First-principles data

crystal & symmetry & method & computed band gap [eV] & lab value \\
\hline
Mg2ZnSeS2 & Cmc2_1 & GW (G₀W₀@r2SCAN) & 4.56 & - \\
TiPt6Cu3 & P21/m & r2SCAN & 0.00 & - \\
MnCu8Zn2 & P-1 & r2SCAN & 0.00 & - \\
RbMgH2F & P4/mmm & HSE06 & 3.85 & - \\
LaTiNbO6 & C2 & r2SCAN & 3.74 & - \\
Ru2ZnSi & Cmcm & HSE06 & 0.00 & - \\
FeMoCl6 & P-31c & HSE06 & 1.84 & - \\
Ra3Cu2H8 & R-3m & HSE06 & 2.81 & - \\
Fe3CoGa & Cm & HSE06 & 0.00 & - \\
AgSbTeO6 & P-31c & HSE06 & 1.90 & - \\
Cs4TlNp3O12 & Im-3m & HSE06 & 2.59 & - \\
CuIn5Te8 & P-42m & HSE06 & 1.09 & CuIn5Te8 (alloy, I-42m): band gap 0.94 eV (UV-vis absorption) \\
Cr2P4O13 & P21/c & HSE06 & 4.71 & - \\
TlCoVCl6 & C2 & HSE06 & 2.74 & - \\
K4Na2BiAs & P-6m2 & HSE06 & 0.45 & - \\
CaMg2Au4 & Immm & r2SCAN & 0.00 & - \\
BiAsSe & C2/m & HSE06 & 0.00 & - \\
Li3CuNp2Se6 & C2/m & HSE06 & 1.54 & - \\
PbGaBrCl4 & C2/m & HSE06 & 4.43 & - \\
Ni2Co2Te5 & P-1 & HSE06 & 0.00 & - \\
Ca5P2 & C2/c & HSE06 & 0.00 & - \\
La5InTe8 & I-4 & HSE06 & 1.12 & - \\
Sr5As3 & P63/mcm & r2SCAN+rVV10 & 0.00 & - \\
sodium cobalt phosphate (NaCoPO4) & Pnma & HSE06 & 4.94 & - \\